Simulation summary

Nb3Al3C [Fd-3m] by r2SCAN -> calculated electronic band gap 0.0 eV
Sr3Sc4O9 [R3] by r2SCAN -> calculated electronic band gap 4.1 eV
RbLuO2 [R-3m] by G0W0 with spin-orbit coupling -> calculated electronic band gap 5.7 eV
Th2NiC2 [I4/mmm] by r2SCAN -> calculated electronic band gap 0.0 eV
CaB2C2 [I4/mcm] by r²SCAN+rVV10 -> calculated electronic band gap 0.7 eV
Sb2TeI [R-3m] by HSE06 -> calculated electronic band gap 0.5 eV
GaAlTe2 [P-6m2] by DD-r²SCANH with spin-orbit coupling -> calculated electronic band gap 1.6 eV
SrMnTeO6 [P312] by r2SCAN -> calculated electronic band gap 2.9 eV
SrMgN [Cmcm] by r2SCAN -> calculated electronic band gap 0.0 eV
arsenopyrite-type RuSbTe [P21/c] by HSE06 -> calculated electronic band gap 1.1 eV [observed: band gap = 0.5 eV (thermal gap, from data above 500 K, resistivity vs temperature)]
Ba2CuZn [P6_3/mmc] by vdW-DF3-opt2 -> calculated electronic band gap 0.0 eV
ZrCuSiAs-type LaZnAsO by HSE06 -> calculated electronic band gap 1.3 eV [observed: band gap = 1.5 eV (tetragonal ZrCuSiAs-type, quoted from earlier work)]
PtS [P4_2/m] by HSE06 -> calculated electronic band gap 1.2 eV [observed: PtS (P42/mmc): optical gap = 1.4 eV (at an unstated temperature, by diffuse reflectance)]
cubic BAs [F-43m] by evGW0 -> calculated electronic band gap 2.1 eV [observed: band gap = 1.82 eV (zincblende)]
ZnScGaO4 [R3m] by DD-r²SCANH with spin-orbit coupling -> calculated electronic band gap 5.2 eV
PbTi2SnO6 [Amm2] by r2SCAN -> calculated electronic band gap 1.6 eV
Lu2UO6 [Immm] by HSE06 -> calculated electronic band gap 3.0 eV
CuCdAlTe3 [C222_1] by HSEsol -> calculated electronic band gap 1.9 eV
PbMg2O4 [Fd-3m] by r2SCAN -> calculated electronic band gap 1.1 eV
CdHfO3 [R-3] by r2SCAN -> calculated electronic band gap 3.6 eV
GeTeO5 [P21] by HSE06 -> calculated electronic band gap 3.6 eV
KCuTe [P6_3/mmc] by TASK -> calculated electronic band gap 1.8 eV
MnPdGe [P-62m] by r2SCAN -> calculated electronic band gap 0.0 eV
half-Heusler LiZnAs [F-43m] by r²SCAN+rVV10 -> calculated electronic band gap 1.2 eV [observed: band gap = 1.51 eV (300 K, optical absorption edge)]